We ran DFT-PBEsol on Zr5W (space group C2/m) and found that its elastic Debye temperature θD is 265.1 K.
When Y2NiZn (space group P4/mmm, no. 123) is calculated with DFT-PBEsol, the elastic Debye temperature θD is 294.3 K.
When SrZnO2 (space group P3121) is calculated with DFT-PBEsol, the elastic Debye temperature θD is 331.8 K.
When Ga2Al2N3Sb (space group C2, no. 5) is calculated with DFT-PBEsol, the elastic Debye temperature θD is 480.1 K.
We ran vdW-DF3-opt2 on CaMg5P4 (space group P-3m1, no. 164) and found that its elastic Debye temperature θD is 469.5 K.
When Pt2CuZn (space group P4/mmm, no. 123) is calculated with DFT-PBEsol, the elastic Debye temperature θD is 291.1 K.
When MgCuF4 (space group P21/c) is calculated with DFT-PBEsol, the elastic Debye temperature θD is 462.7 K.
When CsRb4Cl5 (space group Immm) is calculated with HSE12s, the elastic Debye temperature θD is 163.5 K.
We ran MACE-MPA-0 (machine-learned potential) on Cr6PdPtN2 (space group Fm-3m, no. 225) and found that its elastic Debye temperature θD is 442.7 K.
We ran DFT-HSE06 on Ba2Ca2As2O (space group I4/mmm, no. 139) and found that its elastic Debye temperature θD is 299.1 K.
When HfTaNbAl9 (space group Fmm2, no. 42) is calculated with DFT-PBEsol, the elastic Debye temperature θD is 538.2 K.
We ran PET-OMat-S (machine-learned potential) on Ge5Si (space group P2_1, no. 4) and found that its elastic Debye temperature θD is 343.8 K.
We ran MACE-MPA-0+D3(BJ) (machine-learned potential) on ordered Ga0.8Al0.2As0.4Sb0.6 (space group Cm, no. 8) and found that its elastic Debye temperature θD is 257.6 K.
We ran DFT-r2SCAN on m-HfO2 (under 2 GPa pressure) and found that its elastic Debye temperature θD is 479.6 K. In the lab, HfO2 (P21/c) at ambient pressure shows a Debye temperature of 484 K (polycrystal, from elastic constants, from sonic-resonance elastic moduli).
When Ga3PAsN (space group Imm2) is calculated with DFT-PBEsol, the elastic Debye temperature θD is 410.1 K.
When ordered In0.5Al0.5As0.75Sb0.25 (space group Cm, no. 8) is calculated with SevenNet-l3i5 (machine-learned potential), the elastic Debye temperature θD is 241.8 K.
We ran DFT-PBEsol on In5P3Sb2 (space group Imm2) and found that its elastic Debye temperature θD is 243.5 K.
We ran DFT-HSE06 on PdCuAl2 (space group P4/mmm, no. 123) and found that its elastic Debye temperature θD is 395.3 K.
When BaMgZn2 (space group Fm-3m, no. 225) is calculated with DFT-PBEsol, the elastic Debye temperature θD is 173.6 K.
We ran DFT-HSE06 on Rh4Sn3Pb5 (space group P-43m, no. 215) and found that its elastic Debye temperature θD is 180.8 K.
When V2AlC (space group R3m) is calculated with PET-OMAD-S (machine-learned potential), the elastic Debye temperature θD is 708.7 K. Measurements on V2AlC (211 MAX phase, P63/mmc) find a Debye temperature of 681 K (calorimetric).
When Lu4PAsBiSb (space group P2/m, no. 10) is calculated with DFT-HSE06, the elastic Debye temperature θD is 260.9 K.
We ran DFT-PBEsol on M-YNbO4 and found that its elastic Debye temperature θD is 505.7 K.
We ran DFT (LDA) on GaSiSb (space group P-3m1) and found that its elastic Debye temperature θD is 317.6 K.